Simulation summary

CdHgPBr (Pmm2, #25), at 4 GPa
functional: DFT-PBEsol
longest Cd bond length in the first coordination shell: 2.710 Å
volume strain εV: -8.884 %

CsW3O9 (P6/mmm)
functional: PET-OMat-S (machine-learned potential)
volume: 14.7 Å^3/atom

Na2TaNbO6 (Pm)
functional: DFT-PBEsol
lattice parameter a: 3.949 Å
cell parameter along the b axis: 7.842 Å
lattice constant c: 3.960 Å
density: 5.629 g/cc
average nearest-neighbour interatomic distance: 2.036 Å
β (conventional cell): 90.32 deg

ordered GaP0.5As0.5 (P-4m2, #115), (100) in-plane biaxial strain of +1%
functional: HSE06@PBE
calculated Eg: 1.75 eV
measured: unstrained GaP0.5As0.5 (alloy, F-43m): band gap 2.0 eV (300 K)

ordered Ta1.5Nb0.5O5 (Pm, #6)
functional: DFT-r2SCAN
calculated Eg: 2.53 eV

ordered Mg0.75Cd0.25O (Pm-3m, #221), (001) in-plane biaxial strain of +1%
functional: DFT-PBEsol
remark: without LO-TO splitting
maximum zone-center phonon frequency (no LO-TO splitting): 585 cm⁻¹

Mg3SbH3 (Pm-3m)
functional: WC
hole eff. mass (directional harmonic avg.): 0.567 m₀

TiGa3N4 (Pm-3m)
functional: DFT-PBE
ν (Hill average): 0.281
polycrystalline longitudinal sound velocity: 7.255 km/s
polycrystalline shear wave velocity: 4.007 km/s
Debye temperature from elastic constants: 617.8 K

ordered Mg2Si0.5Ge0.5 (P4/mmm, #123), ε_[100] = +3%, uniaxial
functional: r2SCAN+D3(BJ)
strain-induced change in total energy: 6.799 meV atom⁻¹
stress along the uniaxial loading direction (positive for tension): 3.415 GPa

SnZrO3 (R3m), +1% biaxial strain in the (0001) plane, other dimensions held
functional: DFT-PBE
calculated Eg: 2.78 eV

TiO2 (titanium dioxide) (Fm-3m, #225), lattice fixed to that of HfO2
functional: DFT-r2SCAN
average electron effective mass: 1.05 m₀
measured: unstrained TiO2 (anatase, I41/amd): electron mass 1 m_e (smallest effective mass, slightly oxygen-deficient)

potassium lanthanum zirconium oxide KLaZr2O6 (I-42m, #121), +2.4% biaxial strain in (001), no Poisson relaxation
functional: HSE06@PBE
calculated Eg: 5.37 eV

NaCl-type tin monoselenide
functional: DFT (LDA)
volume: 26.3 Å^3/atom
measured: volume 27.27 Å³/atom (diffraction)

rhombohedral double perovskite Ba2BiSbO6, (10-10) in-plane biaxial strain of +1.6%
functional: HSE06@PBE
calculated lowest direct bandgap: 4.016 eV

RbBr (rubidium bromide) (Fm-3m, #225), lattice fixed to that of KBr
functional: DFT-PBE
average electron effective mass: 0.35 m₀

Nb2CN (Pmc21, #26), at 4.5 GPa
functional: DFT-PBEsol
N(E) within ~0.2 eV of EF: 0.601 states/eV per atom